{"compound": "2H-silicon carbide", "space_group": "P6_3mc", "system": "(0001) biaxial strain, ε_∥ = +1.5%, ε_⊥ = 0", "method": "LDA", "remark": "without LO-TO splitting", "ω_max(Γ) [cm⁻¹]": 834, "experiment": "unstrained SiC (3-layer polytype, F-43m): highest zone-centre phonon 795 cm⁻¹ (Raman)"}
{"compound": "PbCaVO4", "space_group": "I4mm", "method": "PET-OMat-S (machine-learned potential)", "K_0 [GPa]": 116}
{"compound": "rutile SnO2", "space_group": "P42/mnm", "method": "PBEsol", "cell volume per atom [A^3/atom]": 12.2, "experiment": "volume 11.91 Å³/atom (diffraction)"}
{"compound": "scandium aluminate", "space_group": "C2/m", "method": "MACE-MPA-0 (machine-learned potential)", "G_H [GPa]": 80.97, "Young's modulus (Voigt–Reuss–Hill average) [GPa]": 207.9, "Poisson's ratio (Hill)": 0.284, "polycrystalline longitudinal elastic wave velocity v_l [km s⁻¹]": 8.821, "polycrystalline transverse sound velocity [km s⁻¹]": 4.847, "θ_D^el [K]": 711.5, "experiment": "ScAlO3 (perovskite, Pnma): shear modulus 140 GPa (isotropic aggregate value), longitudinal speed of sound 10.08 km/s (isotropic aggregate value), transverse speed of sound 5.72 km/s (isotropic aggregate)"}
{"compound": "Ta2Nb2CN3", "space_group": "I4/mmm", "system": "P = 10 GPa", "method": "r2SCAN", "ΔV/V [%]": -2.816}
{"compound": "PdFe2Co", "space_group": "P3m1", "system": "lattice parameters set to MnFe2Co values", "method": "PBEsol", "remark": "doubtful", "D(E) averaged from about 0.2 eV below to about 0.2 eV above E_F [states/eV per atom]": 1.208, "Fermi-surface average of v_F [10⁵ m/s]": 2.928, "spin polarisation in the vicinity of the Fermi level [%]": 14.30, "maximum local spin moment [μB]": 1.106, "Drude ħω_p (rms average over x, y and z) [eV]": 6.089, "bare in-plane plasma frequency ω_p,ab [eV]": 6.683}
{"compound": "PtNi3Al4", "space_group": "R3", "method": "PET-OMat-S (machine-learned potential)", "K_0 [GPa]": 160}
{"compound": "TiSSe", "system": "freestanding sheet, lattice parameters set to HfSSe values", "method": "PBE", "VBM depth below vacuum [eV]": 5.72}
{"compound": "CoNi2Cu", "space_group": "Cmmm", "method": "PBEsol", "magnetic moment per atom [μB/atom]": 0.65}
{"compound": "cadmium metastannate", "space_group": "R32", "method": "HSEsol", "calculated direct band gap [eV]": 2.105, "experiment": "CdSnO3 (Pnma): band gap 3.0 eV (powder)"}
{"compound": "wurtzite aluminum nitride", "space_group": "P6_3mc", "method": "PET-OMAD-S (machine-learned potential)", "G_H [GPa]": 117.0, "Young's modulus (Voigt–Reuss–Hill average) [GPa]": 292.1, "elastic stiffness c11 [GPa]": 370.1, "elastic stiffness c12 [GPa]": 130.8, "elastic stiffness c13 [GPa]": 93.82, "elastic stiffness c33 [GPa]": 362.1, "experiment": "shear modulus 127 GPa (ceramic, hot pressed, 1% porosity), Young's modulus 345 GPa (298 K), C11 410 GPa, C12 140 GPa (hexagonal, single crystal, extracted by fitting measured SAW data, surface acoustic wave velocities), C13 100 GPa, C33 389 GPa (wurtzite, 298 K)"}
{"compound": "CsTaS3", "space_group": "P63mc", "system": "+2% biaxial strain in the (0001) plane, other dimensions held", "method": "PET-OMat-S (machine-learned potential)", "strain energy [meV per atom]": 1.958, "mean in-plane stress (negative in compression) [GPa]": 0.489}